[rev-vdW-DF2] HgO in P3221: Hill shear modulus = 14.41 GPa, Young's modulus E in the Hill approximation = 38.28 GPa, elastic constant C11 = 55.61 GPa, elastic constant C12 = 23.60 GPa, elastic constant C13 = 27.87 GPa, elastic constant C33 = 66.27 GPa
[r²SCAN] RuCu3Al4 in Cmmm: lattice constant a = 5.815 Å, cell parameter along the b axis = 11.83 Å, length of lattice vector c = 3.019 Å, mass density = 6.392 g/cm³, avg. NN distance rNN = 2.558 Å
[WC] TaCoAl in P-62m (remark: doubtful: it includes the strain energy of another functional's geometry): heat of formation = -0.39 eV atom⁻¹
[r²SCAN+D3(BJ)] Sc2SeO5 in Aem2: mass density = 4.219 g/cm³, avg. NN distance rNN = 1.841 Å, lattice constant a = 10.18 Å, cell parameter along the b axis = 15.23 Å, length of lattice vector c = 5.057 Å, mean first-shell distance ⟨R⟩ for the Sc site = 2.028 Å
[r²SCAN+D3(BJ)] In3GaSe3S in Cm, biaxially strained by +1% in the (100) plane: effective mass of electrons = 0.13 m₀
[PBEsol] InCr4NiSe8 in F-43m, uniaxial [001] strain of +2.25% (remark: doubtful): DOS near EF (about ±0.4 eV) = 0.411 states/eV per atom, spin polarization near EF = 68.58 %, maximum local spin moment = 2.849 μB, energy relative to the unstrained structure = 2.075 meV per atom, uniaxial stress (+ tensile, − compressive) = 1.493 GPa
[r²SCAN] LaScGeN2O2 in P3m1: heat of formation = -1.84 eV atom⁻¹
[rSCAN] In2Al6P5As3 in P3m1: effective mass of electrons = 0.38 m₀
[PBEsol] Mn2In3 in P4/m (remark: not the ground state): polycrystalline transverse sound velocity = 1.974 km/s, Debye temperature ΘD from the average sound velocity = 251.1 K
[r²SCAN] Y6IrO12 in R-3, +4.5% strain along the [0001] axis, no transverse cell relaxation (remark: doubtful): effective mass of electrons = 2.31 m₀
[TM] Co2PtNiN in P4/mmm, at 10 GPa: DOS near EF (about ±0.2 eV) = 0.948 states/eV per atom, spin polarization near EF = -56.48 %, maximum local spin moment = 1.524 μB
[PBEsol] KLaSn2O6 in P4/mmm, -1.2% uniaxial strain along [100]: energy relative to the unstrained structure = 1.699 meV per atom, uniaxial stress (+ tensile, − compressive) = -3.226 GPa
[PET-OMat-S (machine-learned potential)] MnGe in P213: atomic volume = 13.7 Å^3/atom
[rev-vdW-DF2] TeAsI in P2_1/m, biaxially strained by -1.2% in the (100) plane: harmonic mean of the directional hole effective masses = 0.441 m₀, energy relative to the unstrained structure = 1.638 meV per atom, direction-averaged in-plane stress σip (positive for tension) = -0.656 GPa
[PBEsol] MnCo2PtNi4 in P4/mmm: lattice constant a = 3.528 Å, length of lattice vector c = 7.217 Å, mass density = 11.14 g/cm³, avg. NN distance rNN = 2.492 Å
[HSE06+D3] C6H8N10O10 in P-1, at a pressure of 3 GPa: atomic volume = 9.0 Å^3/atom; vs experimental value: C6H8N10O10 (P-1) at ambient pressure: volume 10.11 Å³/atom (173 K, diffraction)
[HSEsol] Cr3GaC2 in P6_3/mmc, uniaxial [11-20] strain of +1%: theoretical band gap = 0.00 eV
[HSE06+D3(BJ)] Cu4Sb4Se3STe4 in Pm, biaxially strained by -1% in the (001) plane: theoretical Eg (direct) = 0.932 eV
[HSE06] MgGa2GeO6 in R3: theoretical band gap = 4.93 eV
[r²SCAN] Lu8O8H7F in R3m, at a pressure of 10 GPa: atomic volume = 11.0 Å^3/atom
[r²SCAN] Au4B in R-3m: lattice constant a = 6.069 Å, mass density = 16.26 g/cm³, avg. NN distance rNN = 2.350 Å, shortest bond length from B to its first coordination sphere = 2.217 Å, longest B bond length in the first coordination shell = 2.241 Å
[PET-OMat-S (machine-learned potential)] SrMnNiGe2 in C2: polycrystalline transverse sound velocity = 2.352 km/s, Debye temperature ΘD from the average sound velocity = 292.3 K
[BLYP] CoIn2 in Cmc2_1, at a pressure of 7.5 GPa (remark: doubtful: it includes the strain energy of another functional's geometry): ΔH relative to Fddd = 57.25 meV per atom
[r²SCAN] Co3Ga2Al in I4/mmm, I4/mmm-ordered, unlike-pair fraction 67%: DOS near EF (about ±0.4 eV) = 0.549 states/eV per atom, energy relative to the ordered P4/mmm structure = 0.582 meV per atom
[MACE-MPA-0 (machine-learned potential)] HfZrNi8As4 in Cmmm, biaxially strained by +2% in the (100) plane: atomic volume = 13.8 Å^3/atom
[r²SCAN] CaIn2O4 in I4/mmm: atomic volume = 13.1 Å^3/atom
[SevenNet-l3i5 (machine-learned potential)] KNdO2 in R-3m: atomic volume = 18.2 Å^3/atom
[r²SCAN+D3(BJ)] HfSn2SSe5 in P3m1, -0.75% uniaxial strain along [1-100] (remark: doubtful): effective mass of electrons = 0.41 m₀
[r²SCAN] Co6Ag2FeNi in Amm2: DOS near EF (about ±0.2 eV) = 0.746 states/eV per atom, spin polarization near EF = -63.31 %, maximum local spin moment = 3.121 μB
[HSE12s] Fe6GaIn in P4/mmm, same cell size and shape as Fe6GaAl: DOS near EF (about ±0.2 eV) = 0.394 states/eV per atom, spin polarization near EF = -37.79 %, maximum local spin moment = 3.247 μB
[HSE12s] CrB2 in R-3m: theoretical band gap = 0.00 eV; vs experimental value: CrB2 (P6/mmm): band gap 0 eV (a metal, no gap)
[SOGGA] Cu2HgSiO4 in Pmn2_1: atomic volume = 11.7 Å^3/atom